- KBaVF6 (space group P3m1), neutral F vacancy (site 1 of 2), 27-atom cell: r2SCAN total magnetic moment per cell 7 Bohr magnetons, maximum site-projected spin moment 2.009 Bohr magnetons
- Sr4Ti2MoRuO12 (space group I4/mmm): HSE12s θ$_{D}$ from the mean sound velocity 625.1 K
- Au$_{5}$Cu$_{3}$ (space group P4/mmm, No. 123), Ag$_\text{Cu}$ center (site 1 of 2), with 8.33% silver: GAM N(E) within ~0.4 eV of E$_{F}$ 0.267 states/eV per atom
- LaCuAuGe$_{2}$ (space group I$\bar{4}$m2, No. 119): TM calculated electronic band gap 0.00 eV
- SrI$_{4}$ (space group P$\bar{1}$, No. 2), neutral I$_\text{i}$ center, in the iodine-rich limit, using a cell of 30 atoms: SevenNet-l3i5 (machine-learned potential) formation enthalpy 0.34 eV
- BaMg (space group P4/mmm), (101) surface, 12.1 Å film: rMS-RPBEl surface energy σ 0.37 J/m2
- TaNi$_{4}$Al$_{5}$(101) slab (space group P4/mmm, No. 123), 11.2 Å thin film: HSE06 work function 4.37 eV
- Nb$_{3}$Co$_{2}$RuSi$_{3}$ (space group Amm2, No. 38): mBEEF N(E) within ~0.4 eV of E$_{F}$ 0.619 states/eV per atom, spin polarisation in the vicinity of the Fermi level 0.22 %, maximum site-projected spin moment 0.564 Bohr magnetons
- Fe$_{8}$Pt(100) slab (space group I4/mmm, No. 139), 8.6 Å thin film: HISS (remark: doubtful: it includes the strain energy of another functional's geometry) surface energy σ 1.58 J/m2
- CoSn$_{4}$(110) slab (space group Ccce, No. 68), 8.2 Å thin film: PBEsol N(E) within ~0.2 eV of E$_{F}$ 0.641 states/eV per atom
- TaW$_{3}$S$_{7}$Se (space group Pm, No. 6), neutral V$_\text{S}$ center (site 6 of 7), 24-site supercell, all Δμ = 0 relative to the elemental phases: r2SCAN (remark: doubtful: it includes the strain energy of another functional's geometry) formation enthalpy 3.42 eV
- IrAgCu$_{6}$ (space group P4/mmm, No. 123), neutral Cu$_\text{Ag}$ center, 32-site supercell, all Δμ = 0 relative to the elemental phases: SevenNet-0 (machine-learned potential) formation enthalpy -0.14 eV
- ordered Cd$_{0.25}$Hg$_{0.25}$Zn$_{0.5}$Te (space group Pmm2, No. 25), Mg$_\text{Zn}$ center, 1 out of 8: r2SCAN unit cell dimension a 4.487 angstrom, unit-cell edge length b 8.968 angstrom, c lattice constant 6.390 angstrom, mean distance between the dopant and its 4 nearest neighbours 2.793 angstrom, relative change in mean atomic volume 1.056 %
- HfNb$_{2}$WN$_{4}$ (space group P$\bar{6}$m2, No. 187), neutral V$_\text{W}$ center, 32-site supercell, all Δμ = 0 relative to the elemental phases: AM05 (remark: doubtful: it includes the strain energy of another functional's geometry) formation enthalpy -0.53 eV
- VCr5Pd2 (space group P-4m2): HSE06 ω$_{max}$(Γ) of the simulation cell 293.8 cm⁻¹
- antifluorite dipotassium monoxide: HSE06 volume per atom 21.8 Å^3/atom; vs measured: volume = 22.22 Å³/atom (diffraction)
- SrMgGe$_{3}$(001) slab (space group Cmcm, No. 63), 4.0 Å thin film: LDA calculated electronic band gap 0.00 eV
- CoPd2Al3 (space group P4/mmm), (101) surface, 11.1 Å film: PBEsol surface energy σ 2.08 J/m2
- Sr$_{2}$Ca$_{4}$La (space group P3m1, No. 156): MGGAC N(E) within ~0.4 eV of E$_{F}$ 1.148 states/eV per atom
- Sc$_{4}$Ir$_{7}$Ge$_{6}$ (space group Im$\bar{3}$m, No. 229), Ga$_\text{Ge}$ center, 1 out of 12: MS-B86bl N(E) within ~0.4 eV of E$_{F}$ 0.407 states/eV per atom
- MgCd$_{3}$Zn$_{2}$Te$_{3}$Se$_{3}$ (space group Cm, No. 8): PBEsol formation energy from the elements -0.55 eV per atom
- ordered W$_{0.75}$Mo$_{0.25}$ (space group C2/m, No. 12), Pb$_\text{Mo}$ center, 1 out of 8: HSEsol N(E) within ~0.4 eV of E$_{F}$ 0.327 states/eV per atom
- Ag$_{2}$Cu$_{3}$Al, thin film exposing the (001) face, thickness: approx. 13 Å, indexing: ordered cell, substitution: Pt for outermost Ag: WC work function 5.07 eV
- ordered In$_{0.125}$Al$_{0.875}$N (space group Pm, No. 6), C$_\text{N}$ center (site 2 of 8), 1 out of 16: SCAN+rVV10 total magnetic moment per cell 0.988 Bohr magnetons, maximum site-projected spin moment 0.317 Bohr magnetons
- palladium monoselenide (PdSe) (space group P4$_{2}$/mmc, No. 131), (101) surface, 9.5 Å thin film: MACE-MPA-0 (machine-learned potential) surface energy σ 0.59 J/m2
- Pt$_{2}$SnBi, thin film exposing the (001) face, approximately 15 Å in thickness, {10-10}-oriented in the parent hexagonal frame, antimony in place of the outermost bismuth: r2SCAN (remark: doubtful) N(E) within ~0.2 eV of E$_{F}$ 0.430 states/eV per atom
- Ti$_{3}$VC$_{2}$N$_{2}$ (space group C2/m, No. 12): PBEsol θ$_{D}$ from the mean sound velocity 965.3 K
- Ti5AlSn2 (space group I4/mcm), (101) surface, 11.5 Å film: HSE06 (remark: doubtful: it includes the strain energy of another functional's geometry) surface energy σ 1.78 J/m2
- tungstia (WO$_{3}$) (space group P6$_{3}$/mcm, No. 193), N$_\text{O}$ center (next to 1 W), 1 out of 18: optB86b-vdW (remark: doubtful: it includes the strain energy of another functional's geometry) substitution energy E$_{sub}$ 4.87 eV
- LaInO(100) slab (space group P4/nmm, No. 129), 10.1 Å thin film: PBEsol surface energy σ 0.65 J/m2
- ordered PtS$_{0.5}$Te$_{1.5}$ (space group C2/m, No. 12): LDA N(E) within ~0.4 eV of E$_{F}$ 0.293 states/eV per atom
- Cu$_{3}$AsS$_{4}$ (space group P$\bar{4}$3m, No. 215), vanadium substituting for arsenic, 1 out of 4: HSE06 (remark: doubtful: the average over energy may be far from the value at the Fermi level itself, and can even change the other way) N(E) within ~0.4 eV of E$_{F}$ 0.028 states/eV per atom